First-principles data

Within G0W0@r2SCAN, plus r2SCAN's shift by spin-orbit coupling, yellow-phase caesium tin iodide (space group No. 62) (on the r2SCAN+rVV10 structure) is found to have a calculated least direct gap of 3.28 eV.
Experimentally, RbCaF3 (Pm-3m) has a volume of 17.56 Å³/atom (diffraction). cubic rubidium calcium trifluoride was studied in PBE+D3, where its volume equals 17.9 Å³ per atom.